Computed values

manganese oxyhydroxide (MnO(OH)) (P2$_{1}$); r2SCAN+rVV10; cell volume per atom: 9.2 Å3/atom [experiment: MnO(OH) (Pnma): volume 8.72 Å³/atom (diffraction)]
zirconium dodecaboride (ZrB$_{12}$) (Fm$\bar{3}$m); r2SCAN; cell volume per atom: 7.8 Å3/atom [experiment: volume 7.82 Å³/atom (293 K, diffraction)]
Tl$_{3}$PaSe$_{4}$ (P2/c); r2SCAN+rVV10; K$_{0}$: 33 GPa
zircon thorium germanate; r2SCAN+rVV10; ΔE$_{f}$: -3.06 eV/atom